Calculated properties

PBEsol gives the (100) surface of SrCa2F6 (space group I4/mmm) (5.9 Å film) an E$_{vac}$ − E$_{CBM}$ of 1.01 eV.

r2SCAN+rVV10 predicts that a two-dimensional (2D) nanosheet of PbO (space group Pmn2$_{1}$, orthorhombic) (2 monolayers) has an E$_{vac}$ − E$_{CBM}$ of 2.48 eV.

vdW-DF-cx gives a two-dimensional (2D) nanosheet of alpha-GeS (1 ML) an E$_{vac}$ − E$_{CBM}$ of 3.39 eV. As measured, GeS (Pnma) has an electron affinity of 4.11 eV (photoemission ionisation energy minus band gap).

PBE gives the (11$\bar{2}$0) face of In$_{3}$PAsSb (space group P3m1, trigonal) (thickness t = 4.4 Å) an E$_{vac}$ − E$_{CBM}$ of 3.63 eV.

PBE predicts that the (10$\bar{1}$0) face of wurtzite CdTe (space group P6$_{3}$mc, hexagonal) (thickness t = 16.2 Å) has an E$_{vac}$ − E$_{CBM}$ of 4.23 eV. Measurements on CdTe (F-43m) find an electron affinity of 4.28 eV (p-type).

HSEsol gives a two-dimensional (2D) nanosheet of CdGeBr$_{4}$Cl$_{2}$ an E$_{vac}$ − E$_{CBM}$ of 5.00 eV.

PBE+D3 predicts that the (0001) face of alpha-quartz SiO$_{2}$ (thickness t = 7.4 Å) has an E$_{vac}$ − E$_{CBM}$ of 4.89 eV. Experimentally, SiO2 (amorphous) has an electron affinity of 0.9 eV (298 K).

LDA gives the (110) surface of zinc-blende HgSe (space group F-43m) (4.3 Å film) an E$_{vac}$ − E$_{CBM}$ of 4.52 eV.

PBE+D3(BJ) predicts that a sheet of TiSn2S6 (space group C2/m) (2 layers) has an E$_{vac}$ − E$_{CBM}$ of 5.88 eV.

PBE predicts that the (11$\bar{2}$0) face of SrMg$_{2}$Bi$_{2}$ (space group P$\bar{3}$m1, trigonal) (thickness t = 4.8 Å) has an E$_{vac}$ − E$_{CBM}$ of 3.13 eV.

HSE06 gives a two-dimensional (2D) nanosheet of GeSb$_{2}$Se$_{4}$ (space group R3m, rhombohedral) (1 ML) (remark: doubtful) an E$_{vac}$ − E$_{CBM}$ of 4.69 eV.

PBEsol0 gives a (11$\bar{2}$0)-oriented film of AlBN$_{2}$ (≈8-Å-thick layer, film plane {110} in the underlying cubic frame) an E$_{vac}$ − E$_{CBM}$ of 1.77 eV.